When CaPb3 (Pm-3m) is calculated with DFT-PBE, the mean atomic volume is 30.5 Å³ per atom. Measurements on CaPb3 (Pm-3m) find a volume of 29.25 Å³/atom (diffraction). We ran r2SCAN+rVV10 on LiAsSe2 (Cc) and found that its mean atomic volume is 21.9 Å³ per atom. In the lab, LiAsSe2 (Cc) shows a volume of 21.74 Å³/atom (100 K, diffraction). When Ru4FeMgSb2 (#141) is calculated with r2SCAN+rVV10, the magnetic moment per atom is 0.51 μB per atom. When GaFeCl6 (#13) is calculated with r2SCAN+U, the magnetic moment per atom is 0.00 μB per atom. We ran r2SCANh on double perovskite OsFeSr2O6 and found that its Eg (r2SCANh) is 1.68 eV and its ΔEg (smallest vertical gap minus band gap, r²SCANh) is 0.29 eV. When CsNi2F6 (Fd-3m) is calculated with r2SCAN+U, the saturation magnetization is 0.27 T, the absolute spin polarisation at the Fermi level is 100 % and the energy change from FM to the most stable non-FM ordering is 28 meV per magnetic atom. When CuRe2Ti4 (#107) is calculated with DFT (r2SCAN), the calculated band gap is 0.00 eV. When CrN (#166) is calculated with DFT (r2SCAN), the max. atomic moment is 2.29 μ_B, the saturation magnetization is 0.00 T and the energy change from FM to the most stable non-FM ordering is -301 meV per magnetic atom. When CrN (phase not stated) is measured, the ordered moment is 2.36 μB (for Cr, 4.2 K, low-temperature distorted phase, neutron diffraction). When OsLiB (#62) (nonmagnetic calculation) is calculated with DFT (r2SCAN), the D_calc is 10.50 g/cm3, the E_coh is 5.38 eV per atom and the density of states at the Fermi level is 0.34 per eV per atom. We ran r2SCAN+rVV10 on PtK2C2 (#164) and found that its D_calc is 4.26 g/cm3, its energy relative to competing phases is -35 meV per atom and its E_coh is 4.82 eV per atom. When Cd3Li2NaP3 (#119) is calculated with DFT (r2SCAN), the mean atomic volume is 19.8 Å³ per atom. We ran r2SCAN+rVV10 on MnSmCsSe3 (#63) (remark: 4f levels left out) and found that its calculated smallest direct gap is 2.06 eV. When Na2GeBr4 (Cmmm) is calculated with r2SCAN+rVV10, the mean atomic volume is 28.4 Å³ per atom. When SnCu2LiS4 (#121) is calculated with DFT (r2SCAN), the D_calc is 3.98 g/cm3, the E_coh is 3.68 eV per atom and the density of states at the Fermi level is 0.701 per eV per atom. We ran DFT (r2SCAN) on Re2Ti2SrBa3O12 (#122) and found that its energy change from FM to the most stable non-FM ordering is -208 meV per magnetic atom. When Os2NbHf (#225) is calculated with DFT (r2SCAN), the mean atomic volume is 16.5 Å³ per atom. We ran DFT (r2SCAN) on Rh5MnSc2B2 (#127) (remark: the magnetic order is undecided) and found that its magnetic moment per atom is 0.42 μB per atom. When ZrHfO2F4 (#5) is calculated with DFT (r2SCAN), the D_calc is 6.08 g/cm3, the energy relative to competing phases is 9 meV per atom and the E_coh is 6.60 eV per atom. We ran HSEsol on InSc2KTe4 (#166) and found that its magnetic moment per atom is 0.00 μB per atom. When PbCsCl3 (#140) is calculated with hybrid DFT (HSE06), the calculated smallest direct gap is 2.93 eV. We ran DFT (r2SCAN) on MoLa2O6 (#157) and found that its formation energy from the elements is -2.80 eV per atom. We ran DFT-PBE on Al3Cu3Co2Ta4 (#38) and found that its formation energy from the elements is -0.25 eV per atom. We ran r2SCAN+rVV10 on SnCsI3 (#166) and found that its magnetic moment per atom is 0.00 μB per atom. We ran DFT (r2SCAN) on NiZrB2 (#62) and found that its formation energy from the elements is -0.76 eV per atom.